Simulation summary

Within DFT-LDA, a neutral Se vacancy ($\mathrm{Vac_{Se}}$) (site 6 of 7) in V$_{2}$Mo$_{2}$Se$_{7}$Te (space group Cm, monoclinic) (24-atom host supercell) is found to have a density of states within about 0.4 eV of the Fermi energy of 0.339 states/eV per atom, a M$_{tot}$ per cell of 0.000 μ_B and a largest atomic spin magnetic moment of 0.000 μ_B.
AlRu$_{2}$Nb (space group Fm-3m, cubic) was studied in DFT-LDA, where its density of states within about 0.4 eV of the Fermi energy equals 0.134 states/eV per atom.
Within r2SCAN-L, HfCoAl2 (space group P4/mmm) is found to have a density of states within about 0.4 eV of the Fermi energy of 0.574 states/eV per atom, a spin polarization around the Fermi energy of -4.95 % and a largest atomic spin magnetic moment of 0.659 μ_B.
Sc substituting for Hf ($\mathrm{Sc_{Hf}}$) in Sn$_{3}$HfS$_{7}$Te (space group P3m1, trigonal) (1 in every 4 substituted) was studied in DFT-LDA, where its density of states within about 0.4 eV of the Fermi energy equals 0.204 states/eV per atom.
Within GGA-PBEsol, RuCoNi (space group I4mm) is found to have a density of states within about 0.4 eV of the Fermi energy of 1.452 states/eV per atom, a spin polarization around the Fermi energy of -8.17 % and a largest atomic spin magnetic moment of 0.894 μ_B.
Al$_{6}$PtSr (space group P4/mmm, tetragonal) was studied in GGA-PBEsol (remark: doubtful), where its density of states within about 0.4 eV of the Fermi energy equals 0.279 states/eV per atom.
When Mn6ScGe6 (P6/mmm) is measured, the ordered moment is 2.12 μB (for Mn, at 1.5 K, by neutron diffraction, on a powder). Within HSE03, Mn$_{6}$ScGe$_{6}$ (space group P6/mmm, hexagonal) is found to have a density of states within about 0.4 eV of the Fermi energy of 0.494 states/eV per atom, a spin polarization around the Fermi energy of -40.89 % and a largest atomic spin magnetic moment of 3.376 μ_B.
Within GGA-PBEsol, a neutral Co vacancy in TaCo2Cu (space group P4/mmm) (32-atom cell) is found to have a density of states within about 0.4 eV of the Fermi energy of 0.449 states/eV per atom.